{"compound": "Ti2PtSiGe", "space_group": "Cmmm", "method": "DFT (PBEsol)", "computed electronic band gap [eV]": 0.00}
{"compound": "Cs2UO2Cl4", "space_group": "C2/m", "method": "HSE06 hybrid DFT", "computed electronic band gap [eV]": 4.26}
{"compound": "tetragonal Lu₃O₄Br", "space_group": "P4/mmm, #123", "method": "HSE06 hybrid DFT", "computed electronic band gap [eV]": 2.47}
{"compound": "monoclinic C₁₀Cl₄N₄S₄", "space_group": "P2₁/c, #14", "method": "HSE06+D3(BJ)", "computed electronic band gap [eV]": 2.43}
{"compound": "C40H24S2", "space_group": "P-1", "system": "at 3 GPa", "expt.": "C40H24S2 (P-1): optical gap = 1.81 eV (film, UV-vis absorption onset)", "method": "MN12-SX", "computed electronic band gap [eV]": 0.95}
{"compound": "hexagonal OsO₂F₄", "space_group": "P6₁, #169", "system": "+0.5% isotropic strain within the (0001) plane", "method": "HSE06+D3(BJ)", "computed electronic band gap [eV]": 3.86}
{"compound": "YPt2Sn", "space_group": "P63/mmc", "method": "WC", "computed electronic band gap [eV]": 0.00}
{"compound": "rhombohedral CsInTlBi", "space_group": "R3m, #160", "method": "DFT-LDA", "computed electronic band gap [eV]": 0.00}